Simulation summary

When L12 Fe3Ge is calculated with r2SCAN, the formation energy per atom is -0.08 eV/atom. Measurements on GeP (C2/m) find a formation enthalpy of -21 kJ/mol (298.15 K). We ran r²SCAN+D4 on monoclinic GeP and found that its formation energy per atom is -0.02 eV/atom. When CaHo8Cu8Pb7 (#42) is calculated with r2SCAN, the formation energy per atom is -0.33 eV/atom. When Cr2GaC MAX phase (P63/mmc) is calculated with LDA, the formation energy per atom is -0.22 eV/atom. We ran r2SCAN on AgIrF6 (#148) and found that its formation energy per atom is -1.61 eV/atom. We ran r2SCAN on Hf2AlSi2 (Immm) and found that its formation energy per atom is -0.67 eV/atom. When ilmenite NaSbO3 is calculated with HSE06, the formation energy per atom is -1.64 eV/atom. When MgBeTe2 (#122) is calculated with HSE06, the formation energy per atom is -0.73 eV/atom. When Zr5SiSb3 (#193) is calculated with r2SCAN, the formation energy per atom is -0.90 eV/atom. When HoRhSn (#189) is calculated with r2SCAN, the formation energy per atom is -0.98 eV/atom. We ran optB86b-vdW on Y2PtSe (#166) and found that its formation energy per atom is -1.52 eV/atom. Experiment gives MgFeSi2O6 (hypersthene, Pbca) a formation enthalpy of -658.6 kcal/mol, or -2.856 eV/atom. When clinopyroxene MgFeSi2O6 (C2/c) is calculated with r2SCAN, the formation energy per atom is -2.68 eV/atom. When Ca8Nb7O21(PO5)(O2)3 (P1) (no spin) is calculated with r2SCAN, the formation energy per atom is -2.81 eV/atom. When Gd2In3Sn3 (#47) is calculated with r²SCAN+rVV10, the formation energy per atom is -0.53 eV/atom. We ran r2SCAN on Zn3BeSe4 (I-42m) and found that its formation energy per atom is -0.86 eV/atom. When ordered AgInTe0.875SeS0.125 (#5) is calculated with HSEsol, the formation energy per atom is -0.45 eV/atom. When Li2PbSiO4 (#121) is calculated with r2SCAN, the formation energy per atom is -2.32 eV/atom. When ThW2SiC (#63) is calculated with r2SCAN, the formation energy per atom is -0.43 eV/atom. Experimentally, ScNi (Pm-3m) has a formation enthalpy of -89.3 kJ/mol (give or take 0.024, by direct synthesis calorimetry). When ScNi (Pm-3m) (no spin) is calculated with r2SCAN, the formation energy per atom is -0.47 eV/atom. When CuCdIn4 (#97) is calculated with r²SCAN+rVV10, the formation energy per atom is 0.04 eV/atom. When Zr2BN (#141) is calculated with r2SCAN, the formation energy per atom is -1.33 eV/atom. When K2Pt(IO3)6 (#148) is calculated with r2SCAN, the formation energy per atom is -0.60 eV/atom. We ran PBEsol on Zr36CrGe17N18 (Amm2) and found that its formation energy per atom is -1.29 eV/atom. We ran r²SCAN+rVV10 on MnPt2Al4 (R-3m) and found that its formation energy per atom is -0.86 eV/atom.